Computed values

Experiment gives ZnO (zinc blende, F-43m) at ambient pressure a band gap of 3.27 eV. Within PBE+D3(BJ), B3 ZnO (under an applied pressure of 3 GPa) is found to have a computed energy band gap of 0.74 eV.

monoclinic Bi3SbTe6 (Pm) ((001) biaxial strain, ε = +1.5%) was studied in GFN1-xTB (tight binding), where its strain energy per atom equals 2.497 meV atom⁻¹ and its ⟨σ_∥⟩ (tension positive) equals 0.875 GPa.

orthorhombic Mg3NiSi2O8 (Pmc21) was studied in PBE+U, where its magnetic moment equals 0.14 μB per atom.

Experiment gives unstrained CuGaO2 (rhombohedral delafossite, R-3m) a highest zone-centre phonon of 729 cm⁻¹ (Raman spectroscopy). 2H-CuGaO2 ((0001) biaxial strain, ε = +0.8%) was studied in MACE-MPA-0+D3(BJ) (machine-learned potential) (remark: without LO-TO splitting), where its top zone-centre optical mode equals 683 cm⁻¹.

Within r2SCAN, γ-TiCu (remark: doubtful) is found to have a ⟨v_F⟩ of 3.899 10⁵ m/s.

cubic ZrSiO4 (F-43m) ((110) biaxial strain, ε = -1.5%) was studied in SevenNet-0 (machine-learned potential), where its strain energy per atom equals 3.344 meV atom⁻¹ and its ⟨σ_∥⟩ (tension positive) equals -1.452 GPa.

orthorhombic HfZrO4 (hafnium zirconium oxide) (Pmmn) (+1.5% (001) biaxial strain, out-of-plane dimension fixed) was studied in PBEsol, where its strain energy per atom equals 8.693 meV atom⁻¹ and its ⟨σ_∥⟩ (tension positive) equals 8.731 GPa.

Within GLLB-SC, ScAlO3 (R32) (remark: doubtful) is found to have a hole effective mass m_h* harmonically averaged over directions of 1.419 m₀.

Within SevenNet-l3i5 (machine-learned potential), Ga2LuAlO6 (R3) (-2% uniaxial strain along [0001]) is found to have a strain energy per atom of 2.894 meV atom⁻¹ and a uniaxial stress σ (positive in tension) of -4.429 GPa.

Within EAM (force field), Fe3CoNi2 (C2/m) (+1% biaxial strain in the (001) plane) is found to have a strain energy per atom of 0.733 meV atom⁻¹ and a ⟨σ_∥⟩ (tension positive) of 0.877 GPa.

SbBa3 (Fm-3m) was studied in PBE, where its min. optical phonon freq. at Γ (imag. as negative) equals 36.45 cm⁻¹.

Within PBE+D3(BJ), orthorhombic Nb2WMoS8 (niobium tungsten molybdenum sulfide) (Pmm2) is found to have a bulk modulus K of 57 GPa.